Simulation summary

We ran rSCAN on Fe6GaGe (P4/mmm) (+3% biaxial strain in the (001) plane) and found that its calculated bandgap is 0.00 eV.
When Co5Al (P-62m) (+2% biaxial strain in the (0001) plane) is calculated with MS-PBEl, the density of states N(E) averaged over approximately E_F ± 0.2 eV is 0.784 states/eV per atom, the DOS spin polarization near E_F is -55.71 % and the largest on-site spin moment is 1.677 μB.
We ran MACE-MPA-0 (machine-learned potential) on Pt5PbP (P4/mmm) and found that its elastic stiffness coefficient c44 is 32.36 GPa, its isotropic Poisson ratio (VRH) is 0.400, its longitudinal wave speed c_L in a polycrystal is 3.759 km/s, its shear sound speed (polycrystalline) is 1.534 km/s and its θ_D from the mean sound velocity is 202.1 K.
We ran PBEsol on RuRhCo6 (Pmm2) (biaxially strained by +2% in the (001) plane) and found that its distance from Rh to its farthest first-shell neighbor is 2.601 angstrom and its out-of-plane strain normal to (001) is -1.408 %.
When Hf3Zr3CoSb2 (P-62m) is calculated with PBEsol, the elastic stiffness coefficient c33 is 202.8 GPa, the elastic stiffness coefficient c44 is 93.50 GPa, the isotropic Poisson ratio (VRH) is 0.254, the longitudinal wave speed c_L in a polycrystal is 4.805 km/s, the shear sound speed (polycrystalline) is 2.758 km/s and the θ_D from the mean sound velocity is 334.5 K.
When YLuH2O2S2 (Pm) (biaxially strained by -1.2% in the (001) plane) is calculated with PBEsol, the effective mass of electrons is 1.48 m_0.
We ran HSE06 on CN (Pnnm) (at 4 GPa) and found that its lattice parameter a is 3.899 angstrom, its b is 5.235 angstrom, its unit-cell edge length c is 2.351 angstrom, its ρ is 3.601 g cm⁻³, its average nearest-neighbour interatomic distance is 1.419 angstrom and its minimum first-shell coordination distance d_min of N is 1.419 angstrom. When CN (Pnnm) is measured, a = 3.935 Å (single crystal, synchrotron single-crystal XRD, on the paper's own axes).
We ran HSE06 on Ba2PbBi2 (Ibam) (remark: doubtful: the gap is so narrow that the bands may be inverted) and found that its hole effective mass m_h* harmonically averaged over directions is 0.255 m_0.
We ran PBEsol on PdPtB (P2/m) (biaxially strained by +2.25% in the (001) plane) and found that its average volume per atom is 12.8 Å^3/atom.
We ran r2SCAN on CaNiO2 (P4/mmm) and found that its density of states N(E) averaged over approximately E_F ± 0.2 eV is 0.480 states/eV per atom, its mean Fermi speed is 2.471 10⁵ m/s, its DOS spin polarization near E_F is -56.56 % and its largest on-site spin moment is 0.549 μB.
We ran MACE-MPA-0 (machine-learned potential) on Zr2TiWSi4 (Pm) and found that its formation enthalpy is -0.65 eV/atom.
We ran PBEsol on LiFeS2 (I-42d) and found that its formation enthalpy is -0.73 eV/atom.